Crystal, Space group, Case, experiment, Method, Remark, Result
tetragonal GeO2, -, -, "electronic permittivity = 4.1 (in the basal plane), refractive index = 2.05 (tetragonal, rutile)", LDA, -, average electronic part of the relative permittivity 4.433; isotropically averaged refractive index n(λ → ∞) 2.106
tetragonal BaTiO3, P4mm, -1.2% uniaxial strain along [110], "unstrained BaTiO3 (P4mm): electronic permittivity = 5.4; unstrained BaTiO3 (perovskite, P4mm): refractive index = 2.4", PBEsol, -, average electronic part of the relative permittivity 6.217; isotropically averaged refractive index n(λ → ∞) 2.493
CuBiO2, P2_1/m, "-2.25% biaxial strain in (001), no Poisson relaxation", -, PBEsol, doubtful, average electronic part of the relative permittivity 7.810; isotropically averaged refractive index n(λ → ∞) 2.795
KScBi2O6, R3, -, -, PBEsol, doubtful, average electronic part of the relative permittivity 7.969; isotropically averaged refractive index n(λ → ∞) 2.823
Sc2CuAgO4, P-6m2, -, -, EV93, -, average electronic part of the relative permittivity 5.639; isotropically averaged refractive index n(λ → ∞) 2.375; optical anisotropy Δn (ne − no) -0.118
Pb2Zn2SSe3, R3m, -, -, PBEsol, doubtful, average electronic part of the relative permittivity 9.252; isotropically averaged refractive index n(λ → ∞) 3.042
Ba2MgUO6, Fm-3m, "+3% biaxial strain in the (111) plane, other dimensions held", -, PBEsol+D4, -, average electronic part of the relative permittivity 4.334; isotropically averaged refractive index n(λ → ∞) 2.082; optical anisotropy Δn (ne − no) -0.007
ScBiSe3, P2_1/m, -, -, PBEsol, doubtful, average electronic part of the relative permittivity 12.02; isotropically averaged refractive index n(λ → ∞) 3.466
Al5PAs3Sb, C222, "C2 ordering, 40% unlike pairs", -, AK13, -, average electronic part of the relative permittivity 7.575; isotropically averaged refractive index n(λ → ∞) 2.752
Y2ScInN4, Cmmm, -, -, PBEsol, doubtful, average electronic part of the relative permittivity 10.41; isotropically averaged refractive index n(λ → ∞) 3.226
MgAgCl3, P2_1/m, -, -, AK13, -, average electronic part of the relative permittivity 2.714; isotropically averaged refractive index n(λ → ∞) 1.648
HgZn3S4, P3m1, -, -, LDA, doubtful, average electronic part of the relative permittivity 7.389; isotropically averaged refractive index n(λ → ∞) 2.718